Calculations on mixed-valence perovskite CsAuCl3 with vdW-DF3-opt2 yield a lattice constant a of 7.353 Å and a lattice constant c of 10.810 Å. As measured, it has a = 7.49, c = 10.87 Å (tetragonal perovskite superlattice).

Calculations on CrB-type YSi (Cmcm) with B3LYP yield a formation energy of -0.8 eV per atom. In the lab, it shows a formation enthalpy of -135 kJ/mol, or -0.698 eV/atom (298 K).

Calculations on L12 PdCu3 (Pm-3m) with HSEsol yield a volume of 12 Å³ per atom. Measurements on PdCu3 (Pm-3m) find a volume of 12.56 Å³/atom (diffraction).

With r2SCAN meta-GGA, we obtain for Tl2Hg3S4 (C2/c) a formation energy of -0.3 eV per atom.

Calculations on CsCl-type CoAl with r2SCAN+D3 yield a volume of 11 Å³ per atom.

With revPBE, we obtain for LiNiPO4 (Pnma) (remark: in its own antiferromagnetic order) a magnetic moment of 0.0 μB per atom.

With PET-OMat, harmonic, on a structure that the potential relaxed and DFT didn't, we obtain for 2H-WSe2 (P63/mmc) (remark: without LO-TO splitting) a highest zone-center phonon of 299 cm⁻¹. Measurements on it find a highest zone-centre phonon of 310 cm⁻¹ (resonant Raman scattering).

With DD-r2SCANH with spin-orbit coupling, we obtain for SnP2S6 (R3) (using the r2SCAN-rVV10 relaxed structure) a computed band gap of 2.5 eV. When it is measured, the band gap is 2.3 eV (layered rhombohedral R3, single crystal, UV-Vis-NIR transmission).

Calculations on Ba2YbTaO6 (Fm-3m) with revPBE+D3 yield a lattice constant a of 8.426 Å. In the lab, it shows a = 8.39 Å (diffraction).

With G0W0 and the Wannier-Mott model, for the lowest exciton, which may be dark or indirect, we obtain for CdSb (Pbca) (using the r2SCAN-rVV10 relaxed structure) (remark: estimated for the indirect exciton, with the direct one at 0.73 eV, and with the binding by the Wannier–Mott model) a computed optical gap of 0.48 eV. As measured, CdSb (Pbca) has a band gap of 0.45 eV (298 K).

With SCAN, we obtain for Ca3Ga3TaSi2O14 (P321) a lattice constant a of 8.087 Å and a lattice constant c of 4.968 Å. Measurements on it find a = 8.108, c = 4.985 Å (293 K, diffraction).

With vdW-DF2, we obtain for InAlP2 (I-42d) a formation energy of -0.6 eV per atom.

Calculations on aragonite CaCO3 (Pnma) with revPBE yield a lattice constant a of 5.944 Å, a lattice constant b of 5.060 Å and a lattice constant c of 8.111 Å. In the lab, it shows a = 4.96, b = 7.964, c = 5.742 Å (aragonite, single crystal, 300 K, Pmcn setting, single-crystal XRD, on the paper's own axes).

With r2SCAN+rVV10, we obtain for kamiokite (Fe2Mo3O8) a volume of 11 Å³ per atom. When Fe2Mo3O8 (P63mc) is measured, the volume is 11.16 Å³/atom (diffraction).

Calculations on B20 FeGe (P213) with optB86b-vdW yield a longitudinal speed of sound of 5.80 km/s, a transverse speed of sound of 3.20 km/s and a Debye temperature of 458 K. As measured, it has a Debye temperature of 390 K (cubic B20, single crystal, calorimetric, low-temperature specific heat).

With RPBE, we obtain for rutile MnF2 a static dielectric constant of 10.

With B3LYP, we obtain for LiEuPSe4 (Ama2) (using the r2SCAN-rVV10 relaxed structure) a computed band gap of 1.6 eV. As measured, it has an optical gap of 2.0 eV (at an unstated temperature).

Calculations on hcp Sc (P63/mmc) with B3LYP yield a lattice constant a of 3.298 Å and a lattice constant c of 5.332 Å. Experiment gives it a = 3.31, c = 5.25 Å (hcp (A3)).

With OFR2, we obtain for L12 ErPt3 a lattice constant a of 4.046 Å. In experiments on it, a = 4.05 Å (ordered Cu3Au type).

Calculations on KDP-type NH6AsO4 with DFT (PBEsol) yield a volume of 10 Å³ per atom. Experiment gives it a volume of 9.53 Å³/atom (diffraction).

With HSEsol, we obtain for hcp Cd an elastic constant C33 of 58.2 GPa, an elastic constant C44 of 27.8 GPa and an elastic constant C66 of 45.0 GPa. As measured, it has a C33 of 50.85 GPa (hexagonal, single crystal, 300 K), a C44 of 18.5 GPa (hcp, single crystal) and a C66 of 36.5 GPa (hexagonal, single crystal).

Calculations on cubic Laves phase NdPt2 with r2SCAN-L yield a lattice constant a of 7.809 Å. Experimentally, it has a = 7.694 Å (C15 Cu2Mg type).

With r2SCAN meta-GGA, we obtain for full-Heusler Co2TiSn a cohesive energy of 4.72 eV per atom.

With B3LYP, we obtain for kyawthuite (BiSbO4) (remark: the highest of several in any direction) a LO phonon at Γ of 735 cm⁻¹.